First-principles data

crystal, space group, system, measured, functional, remark, calculated band gap [eV]
Cu3Au-type PtCu3, -, +1.2% biaxial strain in the (001) plane, "unstrained PtCu3 (ordered L1_2, Pm-3m): band gap = 0 eV (metallic, no gap)", HSE06, -, 0.00
Ir2Si, I4/mmm, on the lattice of Pt2Si, -, HSEsol, -, 0.00
F2 Hg3 Te2, #199, -, -, vdW-DF-cx, -, 1.43
MgSc2SeS2Te, P1, -, -, HSE06, -, 2.51
orthorhombic SrCuO2, -, -, "optical gap = 1.42 eV (roughly, for light polarised along the Cu–O chains, at 300 K, by optical absorption and photoreflectance, on a single crystal)", HSE06, doubtful, 0.42
Ag3 Au1 In1 Sn1, #156, on the lattice of Pd3AuInSn, -, r²SCAN+SOC, -, 0.00
O3 Sr1 Zn2, #71, -4.5% biaxial strain in the (001) plane, -, HSE06, -, 2.83
Bi1 Br1 Se1, #186, -, Bi1 Br1 Se1 (Pnma): band gap = 1.5 eV (experimental value quoted from Springer Materials), HSE06+D3, -, 1.96
CO2, Pa-3, -, -, mBEEF, -, 7.38
Cu1 Ir2 Y2, #71, -3% uniaxial strain along [010], -, HSE06, -, 0.00
Co1 Mn1 Zn4, #123, -2% uniaxial strain along [100], -, r²SCAN, -, 0.00
B1 F4 H3 O1, #2, -, -, r²SCAN+D4, -, 8.79
Y3BiO, Pm-3m, -, -, r²SCAN, -, 0.00
Se2 Te1, #5, -, -, DD-r²SCANH, -, 1.09
TlMgInI2Br4, C2, -, -, DD-PBE0+SOC, -, 3.53
Ga2 P1 Zr6, #189, -, -, GGA-PBEsol, -, 0.00